Computed values

MS2 gives PtSe2 in P-3m1, No. 164 a calculated band gap of 0.75 eV. In experiments on PtSe2 (1T, P-3m1), the band gap is 0.62 eV (film, bilayer, scanning tunneling spectroscopy).
r2SCANh predicts that rhombohedral Zn2GeO4 has a volume of 13.2 Å³ per atom. In the lab, it shows a volume of 13.41 Å³/atom (diffraction).
revPBE predicts that CuBaB2O5 in C2, No. 5 (remark: of the electrons alone, at long wavelengths) has a refractive index of 1.97 and a birefringence of 0.544.
PBE0 gives Sr2InNbO6 in P21/c an electronic permittivity of 4.08.
B3LYP predicts that monoclinic Cu2GeS3 in Cc, No. 9 has a volume of 19.7 Å³ per atom.
r2SCAN+D4 predicts that C15 Fe2Zr in Fd-3m, No. 227 has a lattice constant a of 7.085 Å. When Fe2Zr (Fd-3m) is measured, a = 7.05 Å (C15).
r2SCAN+rVV10 gives Mg2Si in Fm-3m, No. 225 a longitudinal speed of sound of 7.97 km/s, a transverse speed of sound of 5.06 km/s and a Debye temperature of 600 K. In the lab, Mg2Si (Fm-3m) shows a Debye temperature of 570 K (from elastic constants, resonant ultrasound).
optB88-vdW gives tetragonal gamma-AlLiO2 a longitudinal speed of sound of 8.03 km/s, a transverse speed of sound of 4.49 km/s and a Debye temperature of 675 K. As measured, AlLiO2 (phase not stated) has a Debye temperature of 676 K (calorimetric, low-temperature heat capacity).
DD-RSH-CAM gives orthorhombic ZnSb in Pbca, No. 61 (single point on the r2SCAN geometry) a calculated least direct gap of 0.91 eV.
vdW-DF3-opt2 predicts that tetragonal rutile SnO2 has a bulk modulus of 185 GPa. When it is measured, the bulk modulus is 212.3 GPa (rutile).
DFT (LDA) predicts that Ag5IO6 in R-3c, No. 167 has a volume of 12.8 Å³ per atom. As measured, Ag5IO6 (R-3c) has a volume of 13.63 Å³/atom (diffraction).
revPBE gives CrSb2 in Pnnm, No. 58 a spin moment of Cr of 2.73 μB. As measured, CrSb2 (Pnnm) has an ordered moment of 1.94 μB (marcasite, for Cr, neutron diffraction).
r2SCAN+D3 predicts that La3Te4 in I-43d, No. 220 has a longitudinal speed of sound of 3.64 km/s, a transverse speed of sound of 1.92 km/s and a Debye temperature of 201 K. In the lab, La3Te4 (I-43d) shows a Debye temperature of 205 K (calorimetric, low-temperature heat capacity).
vdW-DF3-opt2 gives Sn4Ni3 in C2/m, No. 12 an elastic constant C33 of 169 GPa, an elastic constant C44 of 62.5 GPa and an elastic constant C66 of 48.1 GPa.
optB88-vdW gives Nb3Se5Cl7 in P2_1/m, No. 11 a calculated least direct gap of 0.94 eV. As measured, it has a band gap of 1.49 eV (monoclinic, 300 K).
PBE+D3 gives Sn2P2S6 in Pc, No. 7 an energy of formation of -0.41 eV per atom.
optB88-vdW predicts that UB4 in P4/mbm, No. 127 has a volume of 9.8 Å³ per atom. Measurements on it find a volume of 9.97 Å³/atom (diffraction).
rev-vdW-DF2 gives rock-salt TaN a volume of 10.7 Å³ per atom. As measured, TaN (P6/mmm) has a volume of 11.31 Å³/atom (diffraction).
LAK predicts that MgCu2-type Al2Gd has a spin moment of Gd of 7.28 μB.
revPBE predicts that MoPt2-type VPt2 in Immm has a spin moment of V of 0.00 μB.
DFT-HSE06 gives tetragonal MoBaO4 (single point on the r2SCAN geometry) a calculated least direct gap of 5.59 eV. Experiment gives it an optical gap of 4.5 eV (scheelite, powder, ball-milled 5 h at 500 rpm, crystallite size 24 nm, UV-Vis absorption).
QSGW predicts that PbLi2GeS4 in I-42m, No. 121 (single point on the r2SCAN geometry) has a calculated least direct gap of 4.24 eV.
optB86b-vdW gives TlTaS3 in Pnma a volume of 23.0 Å³ per atom. When it is measured, the volume is 22.97 Å³/atom (diffraction).
vdW-DF3-opt2 gives Cr2GaC in P63/mmc (remark: in its own antiferromagnetic order) a net moment of 0.00 μB per atom.
revPBE gives baryte (BaSO4) a volume of 15.8 Å³ per atom. As measured, it has a volume of 14.45 Å³/atom (diffraction).
DFT-r2SCAN gives CaC2-type SrC2 an energy of formation of -0.13 eV per atom. In experiments on SrC2 (I4/mmm), the formation enthalpy is -18 kcal/mol, or -0.26 eV/atom (298 K).
RPBE gives YSi2 in P6/mmm, No. 191 an energy of formation of -0.50 eV per atom.
vdW-DF-cx predicts that Be in P6_3/mmc, No. 194 has an isotropic shear modulus of 154 GPa, an isotropic Young's modulus of 320 GPa, an isotropic Poisson's ratio of 0.0373, an elastic constant C11 of 300 GPa, an elastic constant C12 of 20.4 GPa and an elastic constant C13 of 9.1 GPa. In the lab, it shows a shear modulus of 136 GPa (hcp), a Young's modulus of 287 GPa (hcp), a Poisson's ratio of 0.08 (I-70-A optical grade), a C11 of 292.3 GPa (hcp, single crystal), a C12 of 26.7 GPa (hcp, single crystal) and a C13 of 14 GPa (hcp, single crystal).
HSE06+D3 gives antifluorite Rb2S in Fm-3m a lattice constant a of 7.591 Å. Experimentally, it has a = 7.65 Å.
r2SCAN0 predicts that CrSc3O6 in R-3, No. 148 has a spin moment of Cr of 2.48 μB.
vdW-DF2 predicts that Sr4V2O21Se6 in Fdd2, No. 43 has an energy of formation of -1.98 eV per atom.
r2SCAN+D3 gives Cu3Au-type Cu3Pd an energy of formation of -0.10 eV per atom.